Simulation summary

MgZrRh in P4/nmm, #129, Ag_{Mg}, 1 out of 18 by DFT (r2SCAN) -> lattice parameter a 3.269 angstrom, c 10.17 angstrom, average distance from the dopant site to its 14 nearest neighbors 3.054 angstrom, volumetric strain based on volume per atom -0.364 %
Ba5SbP2 in Fmmm, #69, As_{P}, 1 out of 8 by DFT (r2SCAN) -> lattice parameter a 12.60 angstrom, lattice constant b 12.61 angstrom, c 15.41 angstrom, average distance from the dopant site to its 8 nearest neighbors 3.370 angstrom, volumetric strain based on volume per atom 0.530 %
Cu4Te2S in P21/m by DFT (r2SCAN) -> lattice parameter a 5.822 angstrom, lattice constant b 5.539 angstrom, c 8.683 angstrom
CdS in P42/mnm, #136 by DFT (r2SCAN) -> lattice parameter a 7.128 angstrom, c 4.197 angstrom, ρ 4.500 g/cm3, avg. NN distance rNN 2.516 angstrom, min. internuclear distance 2.516 angstrom [experimental value: CdS (greenockite, P63mc): density = 4.8 g/cm³ (specific gravity of mineral)]
scheelite-type PrAsO4 by DFT (PBEsol) -> lattice parameter a 5.121 angstrom, c 11.46 angstrom, ρ 6.182 g/cm3, avg. NN distance rNN 1.830 angstrom [experimental value: a = 5.126 Å (X-ray diffraction)]
ScPtGa in Pnma, Ta substituting for Sc, 1 in 8 by DFT (r2SCAN) -> lattice parameter a 6.265 angstrom, lattice constant b 4.332 angstrom, c 7.523 angstrom, average distance from the dopant site to its 14 nearest neighbors 2.962 angstrom, volumetric strain based on volume per atom -1.554 %
In3Al2N3P2 in Cm, #8 by DFT (r2SCAN) -> lattice parameter a 18.57 angstrom, lattice constant b 3.610 angstrom, c 5.137 angstrom
Ti3MnRh2 in P4/mmm, #123 by DFT (r2SCAN) -> lattice parameter a 3.047 angstrom, c 9.114 angstrom
Ba3Hg10In in C2/m, #12 by DFT (r2SCAN) -> lattice parameter a 16.10 angstrom, lattice constant b 10.03 angstrom, c 5.270 angstrom
TiTaPt2Cu4 in Pmm2, #25 by DFT (r2SCAN) -> lattice parameter a 3.735 angstrom, lattice constant b 3.868 angstrom, c 7.637 angstrom, ρ 13.14 g/cm3, avg. NN distance rNN 2.623 angstrom, mean bond length at the Cu site for 12-fold coordination 2.682 angstrom
Ge3Si2C in P3m1, #156 by DFT (r2SCAN) -> lattice parameter a 3.687 angstrom, c 9.180 angstrom
Si in P21/m, #11 by hybrid DFT (HSE06) -> lattice parameter a 6.131 angstrom, lattice constant b 3.846 angstrom, c 9.081 angstrom, ρ 2.254 g/cm3, avg. NN distance rNN 2.334 angstrom, conventional-cell β 104.9 deg [experimental value: Si (phase not stated): density = 2.33 g/cm³ (p+ diffused layer)]
Ag3VTe4 in P-43m by DFT (r2SCAN) -> lattice parameter a 6.408 angstrom
TiNi3Zn2 in P-3m1, #164 by DFT (r2SCAN) -> lattice parameter a 4.091 angstrom, c 9.982 angstrom, ρ 8.144 g/cm3, avg. NN distance rNN 2.475 angstrom, min. internuclear distance 2.455 angstrom
Rb2IrO2F4 in C2/m, #12, N_{O}, 1 out of 8 by DFT (r2SCAN) -> lattice parameter a 10.21 angstrom, lattice constant b 6.049 angstrom, c 4.792 angstrom, ⟨dNN⟩ at the dopant site 1.699 angstrom, volumetric strain based on volume per atom 0.323 %
Rh3CoAl4 in P4/mmm, #123, Zn_{Al} (8-fold site), 1 out of 16 by DFT (PBEsol) -> lattice parameter a 2.942 angstrom, c 11.72 angstrom, average distance from the dopant site to its 8 nearest neighbors 2.576 angstrom, volumetric strain based on volume per atom -0.033 %